1. As2S3, 2D sheet, in-plane uniaxial ε = +2%, ⊥ shortest lattice translation: DFT-PBEsol lowest optical phonon at the zone centre (negative if imaginary) 36.20 cm⁻¹
2. NbMn2Al (space group Fm-3m): DFT-PBE density 7.088 g/cm³, mean distance to the nearest neighbour 2.595 Å, lattice constant a 5.994 Å, mean distance from the Nb site to its 8 nearest neighbours 2.595 Å
3. SbTaC2 (space group R3m): DFT (LDA) (remark: without LO-TO splitting) top optical phonon 740 cm⁻¹
4. Sc4Al3N7 (space group R-3m), (0001)-plane biaxial strain: +2%: DFT-PBEsol hole mass (harmonic mean over directions) 0.436 m_e, energy relative to the unstrained cell 12.84 meV/atom, mean in-plane stress, positive in tension 10.21 GPa
5. graphite (C) (space group P63/mmc), (0001)-plane biaxial strain: +1%: vdW-DF (remark: doubtful) lowest optical phonon at the zone centre (negative if imaginary) -43.05 cm⁻¹
6. Y3Pd4 (space group R-3), +3% [0001] uniaxial strain: DFT (LDA) calculated band gap 0.0 eV
7. NbPtAl2 (space group I-4m2), at the lattice parameters of NbNiAl2: LDA (VWN) density of states within about 0.2 eV of the Fermi level 0.810 states/eV per atom, mean Fermi velocity 3.009 10⁵ m/s
8. BaAl2ZrO6 (space group R32): DFT-PBE hole mass (harmonic mean over directions) 1.111 m_e
9. TaNb2Se6 (space group C2/m), -1.5% biaxial strain in the (001) plane: PBE+D3(BJ) volume 20 Å³ per atom
10. rock-salt SnTe: DFT (LDA) volume 30 Å³ per atom [measured: volume 31.55 Å³/atom (diffraction)]
11. CrSe2 (space group P63/mmc), +1% biaxial strain in the (0001) plane: rev-vdW-DF2 (remark: without LO-TO splitting) top optical phonon 391 cm⁻¹
12. Ca3TaO4 (space group Pm-3m): PET-OMat-S (machine-learned potential) shear modulus (Hill average) 64.05 GPa, Young's modulus (Hill average) 163.4 GPa, elastic constant C11 252.1 GPa, elastic constant C12 55.95 GPa, elastic constant C44 47.83 GPa, highest zone-centre vibration of the computed cell 435.1 cm⁻¹